Computed values

According to SCAN, TiMoN$_2$ [P3m1] (ε$_{biax}$ = -4.5% in the (10$\bar{1}$0) plane) has an electronic density of states near the Fermi level (within about 0.4 eV) of 0.403 states/eV per atom.
As measured, Rh (Fm-3m) has a volume of 13.75 Å³/atom (diffraction). At the DFT-PBE level, Rh [Fm$\bar{3}$m] shows a cell volume per atom of 14 Å³ per atom.
At the DFT-r2SCAN level, TaNb$_3$TiN$_5$ [R3m] (at 4 GPa) shows an electronic density of states near the Fermi level (within about 0.2 eV) of 0.421 states/eV per atom.
At the WC level, CoNi$_3$B$_2$ [Fmm2] (uniaxially strained by +1% along [001]) shows an electronic density of states near the Fermi level (within about 0.2 eV) of 0.729 states/eV per atom, an electron spin polarization in an energy window around E$_F$ of -15.83 % and a largest on-site spin moment of 0.580 μ_B.
At the DFT-r2SCAN level, Pt$_6$GaPb [P4/mmm] (biaxially strained by +1.5% in the (100) plane, cell otherwise fixed) shows an avg. NN distance r$_{NN}$ of 2.774 angstrom, a shortest Pb–neighbor distance in the first coordination shell of 2.855 angstrom and a longest center-to-vertex distance in the Pb coordination polyhedron of 2.981 angstrom.
According to DFT-r2SCAN, CsSbF$_6$ [R$\bar{3}$] has an average electron effective mass of 0.80 m0.
In experiments on Na3Sb (P63/mmc), the band gap is 1.1 eV (hexagonal, Na3As type, n-type). At the DFT-HSE06 level, hexagonal Na$_3$Sb shows a theoretical band gap of 1.1 eV.
At the PBE+D3(BJ) level, TlGaSeTe [R3m] shows an electronic density of states near the Fermi level (within about 0.2 eV) of 0.114 states/eV per atom.
According to DFT-PBEsol, Ru$_2$Co$_2$PdNi$_3$ [Pmm2] has a density of 10.67 g/cm³, an avg. NN distance r$_{NN}$ of 2.508 angstrom, a length of lattice vector a of 3.621 angstrom, a length of lattice vector b of 3.663 angstrom, a unit-cell parameter c of 7.071 angstrom and an average Ru-site bond length (12 nearest neighbors) of 2.551 angstrom.
According to DFT-r2SCAN, Li$_2$MnN$_2$ [P$\bar{3}$m1] (uniaxially strained by +1.5% along [1$\bar{1}$00]) has a mean transverse normal strain of -0.386 %.
According to DFT-PBE, BaB$_2$ZrO$_6$ [R$\bar{3}$] (ε$_{biax}$ = -3% in the (0001) plane) has a theoretical band gap of 4.8 eV.
At the PET-OMat-S (machine-learned potential) level, HfSiC2 [P3m1] shows a cell volume per atom of 13 Å³ per atom.
At the DFT-PBE level, Cu$_2$GeHfO$_4$ [P$\bar{3}$m1] shows a formation energy per atom of -1.4 eV atom⁻¹.
According to HSE06@PBE, Na2Te [Fm-3m] (+0.8% uniaxial strain along [111]) has a theoretical E$_g$ (direct) of 2.696 eV.
At the DFT-PBE level, NbZrCN [R3m] (at 10 GPa) shows a ΔV/V$_0$ of -3.444 %.
At the EAM (force field) level, FePtNi [P3m1] shows a C$_{44}$ of 44.56 GPa, a Poisson's ratio (Voigt–Reuss–Hill average) of 0.372, a longitudinal wave velocity of the polycrystalline aggregate of 4.068 km/s, a transverse elastic wave velocity in the polycrystal of 1.836 km/s and a θ$_D$^el of 268.2 K.